## BCuHgSe4Zn (I-4)
DFT-PBEsol results
remark: doubtful: the gap is so narrow that the bands may be inverted
hole conductivity effective mass (directional harmonic mean): 0.183 m0

## cadmium tin selenide (CdSn2Se3) (I4/mmm)
SCAN results
reflectance (589 nm): 55.28 %
refractive index n (λ = 589 nm): 4.510
Im(ñ) at 589 nm: 3.159
refractive index n (λ = 193 nm): 1.175
Im(ñ) at 193 nm: 1.592

## Cd4ZnHgSe5Te (Cm), +3% uniaxial strain along [001], other dimensions held
DFT (r2SCAN) results
total energy per atom referenced to zero strain: 5.190 meV per atom
tension-positive uniaxial stress: 2.070 GPa

## ClErO4Sb2 (P4/mmm)
MACE-MPA-0 (machine-learned potential) results
formation energy from the elements: -2.20 eV/atom

## magnesium cadmium zinc telluride (MgCd4Zn2Te7) (Imm2)
hybrid DFT (HSE06) results
calculated VBM–CBM gap: 1.82 eV

## AlInS2Se (Cmc21), (010) plane strained biaxially by -1.5%
r2SCAN+D3(BJ) results
remark: doubtful
hole conductivity effective mass (directional harmonic mean): 0.855 m0

## magnesium scandium sulfide (MgScS2) (R-3m)
hybrid DFT (HSE06) results
elastic modulus C13: 56.95 GPa
elastic modulus C33: 159.7 GPa
elastic modulus C44: 66.48 GPa
Poisson's ratio (Voigt–Reuss–Hill average): 0.235
polycrystalline longitudinal elastic wave velocity vl: 7.340 km s⁻¹
aggregate shear-wave velocity VS: 4.320 km s⁻¹

## AsClSr2 (R-3m)
BEEF-vdW results
softest optical mode frequency at q = 0 (negative if unstable): 74.13 cm^-1

## palladium tin selenide (PdSnSe4) (P21/c)
r2SCAN+rVV10 results
crystallographic density Dx: 6.300 g/cm3
average distance from each atom to its closest neighbor: 2.521 angstrom
cell length a: 6.335 angstrom
b-axis length: 6.324 angstrom
unit-cell parameter c: 7.121 angstrom
angle β between the conventional lattice vectors a and c: 91.25 degrees

## beryllium cadmium telluride (BeCd5Te6) (P3m1)
DFT-PBEsol results
VRH shear modulus G: 15.07 GPa
Young's modulus E in the Hill approximation: 40.54 GPa
elastic modulus C11: 61.33 GPa
elastic modulus C12: 33.99 GPa
elastic modulus C13: 29.78 GPa

## S3Se5Zr4 (Pm)
r2SCAN+D3(BJ) results
compression modulus: 34 GPa

## potassium manganese bromide (K2MnBr4) (I4/mmm), using the Rb2MnBr4 cell parameters
r2SCAN+rVV10 results
net magnetization: 0.71 μ_B/atom

## Cs2KMg2Te4Tl (Cm), [100]–[010] shear strain: +3%
N12 results
calculated minimum direct band gap: 1.746 eV

## vanadium platinum germanide (VPt2Ge) (I4/mmm)
LDA (VWN) results
remark: not the ground state
calculated VBM–CBM gap: 0.00 eV

## InSbSe4 (P-1)
EV93 results
electronic density of states near the Fermi level (within about 0.4 eV): 0.379 states/eV per atom

## krypton (Kr) (Fm-3m), under 8 GPa pressure
DFT (LDA) results
V/N: 26.5 Å³/atom

## molybdenum iridium oxide (Mo2IrO6) (P-3m1)
PBEsol+U results
remark: not the ground state
net magnetization: 0.44 μ_B/atom

## double perovskite barium magnesium tungstate
RS-DDH results
calculated minimum direct band gap: 4.837 eV

## disodium oxide (Na2O) (Fd-3m), (111) plane strained biaxially by -2%
DFT (r2SCAN) results
V/N: 40.2 Å³/atom
measured: unstrained Na2O (Fm-3m): volume = 14.25 Å³/atom (diffraction)

## AgCl2F4FrSn (C2)
r2SCAN+rVV10 results
remark: doubtful
hole conductivity effective mass (directional harmonic mean): 6.283 m0

## intermetallic VIr5 (Cmmm)
MACE-MPA-0 (machine-learned potential) results
VRH shear modulus G: 210.8 GPa
Young's modulus E in the Hill approximation: 532.4 GPa
Poisson's ratio (Voigt–Reuss–Hill average): 0.263
polycrystalline longitudinal elastic wave velocity vl: 5.778 km s⁻¹
aggregate shear-wave velocity VS: 3.277 km s⁻¹
ΘD (elastic): 447.3 K

## intermetallic Ag6Cu3AlIn2 (C2/m)
BEEF-vdW results
electronic density of states near the Fermi level (within about 0.4 eV): 0.286 states/eV per atom

## cobalt platinum palladium silicide (CoPtPdSi3) (P4mm)
DFT (r2SCAN) results
calculated VBM–CBM gap: 0.00 eV

## NbReS3Se (P3m1)
DFT (r2SCAN) results
electronic density of states near the Fermi level (within about 0.2 eV): 0.631 states/eV per atom
electron spin polarization in an energy window around EF: 39.00 %
largest local spin magnetic moment μ_spin: 0.638 Bohr magnetons